{"compound": "SnGeSi10", "space_group": "Pm", "method": "r2SCAN meta-GGA", "hole eff. mass (directional harmonic avg.) [m_e]": 0.255, "maximum zone-centre phonon frequency ω_max of the modelled cell [cm^-1]": 506.1, "GeSi5–SnSi5 mixing energy (P21/m endmembers as reference) [meV per atom]": 5.224}
{"compound": "VO2", "system": "(100)-oriented film, thickness of about 9 Å, with substitution of the outermost O by S", "method": "GGA-PBE", "total magnetic moment per atom [μB per atom]": 0.3}
{"compound": "sapphire (Al2O3)", "experimental value": "formation enthalpy = -1669.8 kJ/mol, or -3.4613 eV/atom (α, 298 K)", "method": "r2SCAN meta-GGA", "remark": "doubtful: it includes the strain energy of another functional's geometry", "formation energy [eV atom⁻¹]": -3.4}
{"compound": "CoNi2O3", "space_group": "P-3m1", "system": "(10-10) surface plane, 5.0 Å thick layer", "method": "GGA-PBEsol", "specific surface energy [J/m²]": 0.0}
{"compound": "InGa5As6", "space_group": "Pm", "method": "GGA-PBEsol", "length of lattice vector a [angstrom]": 7.018, "unit-cell parameter b [angstrom]": 4.053, "length of lattice vector c [angstrom]": 9.925, "cell angle beta (conventional cell) [degrees]": 90.00}
{"compound": "Ga2CO", "space_group": "P3m1", "system": "(11-20) surface plane, 6.6 Å thick layer", "method": "PW91", "electronic DOS in a window of about ±0.2 eV centered on the Fermi energy [states/eV per atom]": 0.063}
{"compound": "wurtzite GaP", "space_group": "P63mc", "experimental value": "GaP (P63mc): band gap = 2.19 eV (nanostructure, film, 10 K, photoluminescence excitation)", "method": "revPBE", "calculated electronic band gap [eV]": 1.3}
{"compound": "CdSnAs2", "space_group": "R-3m", "method": "GGA-PBEsol", "electronic DOS in a window of about ±0.2 eV centered on the Fermi energy [states/eV per atom]": 0.555, "mean Fermi speed [10⁵ m/s]": 7.923}
{"compound": "NiAgAl2", "space_group": "R-3m", "method": "WC", "elastic stiffness coefficient c13 [GPa]": 72.56, "elastic stiffness coefficient c33 [GPa]": 268.9, "elastic stiffness coefficient c44 [GPa]": 39.84, "Poisson's ratio from the Hill-averaged bulk and shear moduli": 0.333, "longitudinal sound speed in the polycrystalline material [km/s]": 5.495, "polycrystalline shear wave velocity [km/s]": 2.751}
{"compound": "Ti2CN", "space_group": "P4/mmm", "system": "germanium replacing carbon (Ge_{C}), site fraction 1/8", "method": "GGA-PBEsol", "electronic DOS in a window of about ±0.4 eV centered on the Fermi energy [states/eV per atom]": 0.337}
{"compound": "HfSnO4", "space_group": "P2/c", "method": "MACE-MPA-0 (machine-learned potential)", "formation energy [eV atom⁻¹]": -2.7}
{"compound": "Ru3Co4", "space_group": "C2/m", "system": "(1 0 0) surface plane, 8.2 Å thick layer", "method": "DFT-LDA", "work function Φ [eV]": 5.2}